With PBE0@PBE, we obtain for the (1 0 1) facet of ordered Ca₂Si₀.₅Ge₀.₅ [P4/mmm] (d_slab = 4.1 Å) a computed energy gap of 1.55 eV.
Measurements on bulk InGaO3 (β-Ga2O3 type, C2/m) find a band gap of 3.3 eV (approximate). With PBE, we obtain for the (1 0 0) facet of monoclinic InGaO₃ (d_slab = 6.4 Å) a computed energy gap of 1.96 eV.
In experiments on bulk AlP (zincblende, F-43m), the band gap is 2.45 eV (298 K, indirect). With HSE06@PBE, we obtain for the (10-10) facet of 2H-AlP (d_slab = 13.5 Å) a computed energy gap of 2.52 eV.
Calculations on a (010) surface slab of ordered Ni₂Ge₀.₅Si₀.₅ (around 10 Å in thickness, indices relative to the ordered structure's axes, outermost Ge exchanged for Ti) with r²SCAN yield a computed energy gap of 0.00 eV.
Experiment gives bulk SrSiN2 (P21/c) a band gap of 4.2 eV (powder, diffuse reflectance). With SCAN, we obtain for the (0 1 0) facet of SrSiN₂ [P2₁/c] (d_slab = 10.9 Å) a computed energy gap of 2.49 eV.
Measurements on bulk LiTaO3 (R3c) find a band gap of 4.7 eV. With PBE0@PBE, we obtain for the (11-20) facet of ferroelectric LiTaO₃ [R3c] (d_slab = 5.1 Å) a computed energy gap of 6.44 eV.
As measured, BaZnOS (Cmcm) has an optical gap of 3.9 eV (give or take 0.3, at an unstated temperature, by diffuse-reflectance spectroscopy). With HSE06@PBE, we obtain for BaZnOS [Cmcm] a computed energy gap of 3.43 eV.
In experiments on AlN (phase not stated), the band gap is 6.2 eV (298 K, second group's measurement, ±0.1 eV, optical absorption). Calculations on layered hexagonal AlN [P63/mmc] with PBE yield a computed energy gap of 3.45 eV.
With r²SCAN, we obtain for the (0 1 0) facet of ordered Hf₀.₂₅Zr₀.₇₅O₂ [Immm] (d_slab = 3.5 Å) a computed energy gap of 0.00 eV.
With r²SCAN+D3(BJ)-ATM, we obtain for the (0 1 0) facet of BaZnF₄ [Cmc2₁] (d_slab = 21.8 Å) a computed energy gap of 5.39 eV.
Calculations on a (110) surface slab of BeNi (thickness ≈ 11 Å) with PBE+SOC yield a computed energy gap of 0.00 eV.
With HSE06, we obtain for ordered In₄Se₁.₂₅S₁.₇₅ [Pm] (remark: doubtful: the step to a band edge, which was taken from another method's bands, may not hold here) a computed energy gap of 0.54 eV.
In the lab, SiO2 (phase not stated) shows a band gap of 9.0 eV (300 K). With r²SCANh, we obtain for α-cristobalite SiO₂ [P4₁2₁2] a computed energy gap of 7.04 eV.
With PBEsol, we obtain for the (1 0 0) facet of IrPtO₄ [P-42₁m] (d_slab = 9.1 Å) a computed energy gap of 0.00 eV.
As measured, InP (sphalerite, F-43m) has a band gap of 1.35 eV (at Γ). With PBE, we obtain for InP [P63/mmc] a computed energy gap of 0.00 eV.
Calculations on Mg₂WMoO₈ [C2] with HSE06@PBE yield a computed energy gap of 5.18 eV.
In experiments on GaTe0.5Se0.5 (alloy, monoclinic, C2/m), the band gap is 1.8 eV (nanostructure, photoluminescence). With r²SCAN+D3(BJ), we obtain for a sheet of Ga2TeSe [R3m] (1 layer) a computed energy gap of 1.70 eV.
In the lab, bulk PbS0.5Se0.5 (alloy, Fm-3m) shows a band gap of 0.33 eV (300 K). With HSE06@PBE, we obtain for the (11-20) facet of ordered PbS₀.₅Se₀.₅ [R3m] (d_slab = 8.4 Å) a computed energy gap of 1.66 eV.
With HSE06, we obtain for the (11-20) facet of MgCd₂ZnS₄ [P3m1] (d_slab = 10.0 Å) a computed energy gap of 3.20 eV.
With PBEsol, we obtain for a (001) film of ZrO2 (about 8 Å thick, with Sn for the outermost Zr) a computed energy gap of 1.60 eV.
Calculations on CdZnO2 [P-4m2] with WC (remark: doubtful: so small a gap may close between the k-points) yield a computed energy gap of 0.02 eV.
Calculations on Fe₂MoNi₂ [C2/m] with PBEsol yield a computed energy gap of 0.00 eV.
With PBE0@PBE, we obtain for InGa2Al3P6 [Cm] a computed energy gap of 2.92 eV.
With r²SCAN+D4, we obtain for BiSbTe3 [P2/m] a computed energy gap of 0.24 eV.